| Compound | Symmetry | System | Functional | Remark | Result | measured |
|---|---|---|---|---|---|---|
| monoclinic HfTiV$_{2}$O$_{8}$ | P2, No. 3 | - | PBE | - | formation energy from the elements -2.79 eV per atom | - |
| Hf2MoVO8 | Cmm2 | - | PBE | - | maximum atom-resolved spin moment 1.476 μB | - |
| orthorhombic BiCrS$_{2}$Br$_{2}$ | Pmm2, No. 25 | +3.6% uniaxial strain along [010], other dimensions held | vdW-DF2 | - | density of electronic states g(E) within roughly 0.2 eV on either side of the Fermi level 0.258 states/eV per atom; spin polarization near E$_{F}$ 98.29 %; maximum atom-resolved spin moment 3.231 μB | - |
| tetragonal CGeSi$_{14}$ | P$\bar{4}$m2, No. 115 | - | PET-OMat-S (machine-learned potential) | - | bulk modulus B$_{0}$ 91 GPa | - |
| trigonal Zn$_{2}$STe | P3m1, No. 156 | - | PBEsol | - | bulk modulus B$_{0}$ 60 GPa | - |
| CaTe | P63/mmc | - | PET-OMat-S (machine-learned potential) | without LO-TO splitting | top zone-centre optical mode 240 cm^-1 | - |
| trigonal Hg$_{2}$SeTe | P3m1, No. 156 | - | SevenNet-0 (machine-learned potential) | - | isotropic shear modulus μ (Hill approximation) 6.52 GPa; E$_{Hill}$ 18.45 GPa; elastic modulus C$_{11}$ 44.59 GPa; elastic modulus C$_{12}$ 34.25 GPa; elastic modulus C$_{13}$ 29.62 GPa; elastic modulus C$_{33}$ 50.29 GPa | - |
| cubic rubidium auride (RbAu) | Pm$\bar{3}$m, No. 221 | - | PBEsol | - | density ρ 7.127 g/cm^3; average distance from each atom to its closest neighbor 3.496 angstrom; a-axis length 4.037 angstrom; average Rb-site bond length (8 nearest neighbors) 3.496 angstrom | density 6.78 g/cm³ (CsCl type), a = 4.093 Å (CsCl type) |
| trigonal GaB$_{5}$N$_{5}$P | P3m1, No. 156 | - | r2SCAN+D3(BJ) | - | average volume per atom 10.1 Å^3/atom | - |
| cubic VIr$_{3}$ | Pm$\bar{3}$m, No. 221 | on the lattice of VPt3 | LDA | - | theoretical band-gap energy 0.00 eV | - |
| CsCl-type nickel monoaluminide | - | at 4.5 GPa | BLYP | - | average volume per atom 12.2 Å^3/atom | NiAl (Pm-3m) at ambient pressure: volume 11.96 Å³/atom (diffraction) |
| trigonal W$_{2}$Mo$_{2}$Se$_{3}$Te$_{5}$ | P3m1, No. 156 | - | LDA | - | theoretical min. direct gap 0.444 eV | - |
| rhombohedral Pb$_{2}$HfZrO$_{6}$ | R3m, No. 160 | +1.2% biaxial strain in the (11-20) plane | vdW-DF-cx | - | conduction-band effective mass 0.37 m0 | - |
| hexagonal BaTiTe$_{3}$ | P6$_{3}$/mmc, No. 194 | -1% biaxial strain in the (0001) plane | r2SCAN | - | average volume per atom 32.2 Å^3/atom | - |
| trigonal WMoNi$_{3}$Al$_{7}$ | P312, No. 149 | - | EAM (force field) | doubtful: it relaxed to a cell whose proportions differ from the given one's by over 8% | bulk modulus B$_{0}$ 85 GPa | - |
| cubic Mg$_{3}$NiO$_{4}$ | Pm$\bar{3}$m, No. 221 | - | PBEsol | not the ground state | bulk modulus B$_{0}$ 178 GPa | - |
| CaYPS | P4/mmm | - | PBEsol | - | average volume per atom 22.1 Å^3/atom | - |
| Al$_{2}$SeS | - | atomically thin sheet | optB88-vdW | - | theoretical min. direct gap 2.284 eV | - |
| O3-sodium cobalt oxide | - | - | PBE | - | formation energy from the elements -1.30 eV per atom | - |
| orthorhombic zinc sulfate (ZnSO$_{4}$) | Pnma, No. 62 | +1.6% uniaxial strain along [010], other dimensions held | HSE06@PBE | - | theoretical min. direct gap 6.186 eV | - |
| Cd4SSe2Te | P3m1 | - | PBE0 | - | theoretical min. direct gap 1.531 eV | - |
| tetragonal PbRu$_{2}$SnO$_{6}$ | P4/mmm, No. 123 | at 2 GPa | LDA | - | theoretical band-gap energy 0.00 eV | - |
| trigonal Fe$_{3}$Co$_{2}$Ni | P$\bar{3}$m1, No. 164 | - | LDA | - | average volume per atom 10.6 Å^3/atom | - |
| zinc-blende SiGe | F-43m | +1% uniaxial strain along [111] | GFN1-xTB (tight binding) | - | conduction-band effective mass 0.31 m0 | - |